First-principles data

crystal, space group, case, method, remark, result, observed
Sr2BiH, P4/mmm, -, GGA-PBE, "doubtful: differences from other cells or methods may come from unequal k-meshes, smearings or other settings", VRH shear modulus G 21.20 GPa; E_VRH 51.11 GPa; C11 56.85 GPa; C12 20.74 GPa; C13 10.03 GPa; C33 65.10 GPa, -
SiGe₁₁, "P3m1, #156", -, PET-OMAD-S (machine-learned potential), -, volume per atom 22.5 A^3/atom, -
ZnGeN₂, "P3m1, #156", -, GGA-PBE, -, volume per atom 12.0 A^3/atom, ZnGeN2 (Pna21): volume 11.40 Å³/atom (diffraction)
Ba4SrSn5O15, P4/mmm, -, MACE-MPA-0 (machine-learned potential), -, volume per atom 14.5 A^3/atom, -
ScInGa₂O₆, "R3, #146", -, GGA-PBE, -, unit-cell edge length a 5.277 angstrom; unit cell dimension c 14.11 angstrom; crystallographic density D_x 5.786 g/cm3; ⟨d_NN⟩ 2.027 angstrom, -
zinc-blende GaAs, "F4̄3m, #216", P = 4 GPa, GGA-PBE, -, calculated lowest direct band-gap energy E_dir 0.554 eV, "GaAs (zincblende, F-43m) at ambient pressure: band gap 1.4 eV"
Zn4SSe2Te, Aem2, -, HSE06@PBE, -, calculated VBM–CBM gap 2.04 eV, -
Er2CuAl3, R-3m, -1.6% uniaxial strain along [0001], DFT-LDA, -, DOS near E_F (about ±0.2 eV) 3.918 states/eV per atom; spin polarisation near the Fermi level -87.32 %; largest single-site spin moment (m_max) 2.403 μ_B; energy relative to the unstrained structure 2.016 meV per atom; applied uniaxial stress (σ > 0 for tension) -1.996 GPa, -
MoAg, "Cmmm, #65", -0.8% (100) biaxial strain, r²SCAN, -, maximum distance from Mo to its first-shell neighbors 3.088 angstrom; out-of-plane strain normal to (100) 1.306 %, -
TaNb₃V₂C₃, "Cm, #8", [001]–[010] shear strain: +2.25%, GGA-PBEsol, -, ⟨d_NN⟩ 2.083 angstrom; minimum first-shell distance around Nb 2.131 angstrom; maximum distance from Nb to its first-shell neighbors 2.215 angstrom, -
SnGeSeTe, "R3m, #160", "ε = +3% along [0001], all other strain components zero", vdW-DF-cx, -, energy relative to the unstrained structure 3.541 meV per atom; applied uniaxial stress (σ > 0 for tension) 1.395 GPa, -
CoFe, "Cmmm, #65", uniaxially strained by +0.5% along [001], vdW-DF, -, DOS near E_F (about ±0.2 eV) 0.858 states/eV per atom; average Fermi velocity 3.581 10⁵ m/s; spin polarisation near the Fermi level -66.21 %; largest single-site spin moment (m_max) 2.565 μ_B, "unstrained CoFe (ordered CsCl type, Pm-3m): ordered moment 3.05 μB (for Fe, approximate)"
Fe₃NiAs₄, "Pm, #6", -, GGA-PBE, -, volume per atom 13.5 A^3/atom, -
ZrMo₃N₄, "P3̄m1, #164", P = 3 GPa, PET-OMat-S (machine-learned potential), -, volume per atom 10.5 A^3/atom, -
InTe, -, two-dimensional structure, r2SCAN+rVV10, -, E_vac − E_VBM 5.23 eV, -
NiCu₄Al₇, "Pmmm, #47", -, MACE-MPA-0 (machine-learned potential), -, lowest optical-branch frequency at the BZ center (negative for an imaginary mode) -78.82 1/cm, -
α-CdSO₄, -, uniaxially strained by -4.5% along [001], PBE0@PBE, -, calculated VBM–CBM gap 5.66 eV, -
RbBi2, Fd-3m, -1% biaxial strain in the (001) plane, GGA-PBE, -, "energy relative to the unstrained structure 0.006 meV per atom; average in-plane normal stress (+ tensile, − compressive) -0.064 GPa", -
TaMoC₂, "R3̄m, #166", -, GGA-PBE, -, DOS near E_F (about ±0.2 eV) 0.449 states/eV per atom; average Fermi velocity 5.627 10⁵ m/s, -
Si3C2Ge, P3m1, -, PET-MAD-S 1.6 (machine-learned potential), -, volume per atom 13.1 A^3/atom, -
RbF, Fm-3m, on the lattice of KF, GGA-PBEsol, -, calculated VBM–CBM gap 6.27 eV, "unstrained RbF (cubic NaCl, Fm-3m): band gap 10.0 eV"
CrMoN₂, "Pmm2, #25", -, GGA-PBE, -, maximum distance from Cr to its first-shell neighbors 2.087 angstrom, -
AlTaO₄, "P4̄m2, #115", -, GGA-PBEsol, -, unit-cell edge length a 3.388 angstrom; unit cell dimension c 5.109 angstrom; crystallographic density D_x 7.699 g/cm3; ⟨d_NN⟩ 1.913 angstrom, "AlTaO4 (alumotantite, Pbcn): density 7.47 g/cm³"
Ti₂Mo₅CrN₈, "P3m1, #156", -, DFT-LDA, -, DOS near E_F (about ±0.4 eV) 0.535 states/eV per atom, -
TaWAs₂Cl₂, "P6̄m2, #187", P = 6 GPa, PBE+D3(BJ), -, unit-cell edge length a 2.971 angstrom; unit cell dimension c 13.31 angstrom; crystallographic density D_x 9.558 g/cm3; ⟨d_NN⟩ 2.601 angstrom; minimum first-shell distance around W 2.510 angstrom; maximum distance from W to its first-shell neighbors 2.510 angstrom, -
InGaPAs, "Pmm2, #25", +1% (100) biaxial strain, GGA-PBE, -, unit-cell edge length a 4.089 angstrom; b-axis length 4.180 angstrom; unit cell dimension c 5.939 angstrom; crystallographic density D_x 4.752 g/cm3; ⟨d_NN⟩ 2.497 angstrom; minimum first-shell distance around P 2.441 angstrom, -
ReO3-type WO₃, -, +0.8% (001) biaxial strain, GGA-PBEsol, -, "energy relative to the unstrained structure 3.383 meV per atom; average in-plane normal stress (+ tensile, − compressive) 5.236 GPa", -
rock-salt GeS, Fm-3m, at 2 GPa, MACE-MPA-0 (machine-learned potential), -, volume per atom 19.8 A^3/atom, GeS (Pnma) at ambient pressure: volume 20.48 Å³/atom (diffraction)
NiZnSn₈, "C222, #21", -, GGA-PBE, -, volume per atom 24.9 A^3/atom, -
Ge₃SiC₂, "P3m1, #156", -, GFN1-xTB (tight binding), -, calculated VBM–CBM gap 0.00 eV, -
CuZnGe₂O₆, "R3, #146", -, GGA-PBE, -, enthalpy of formation -1.25 eV/atom, -
SnPbO₂, "P4/nmm, #129", -, HSE06@PBE, -, calculated lowest direct band-gap energy E_dir 2.381 eV, -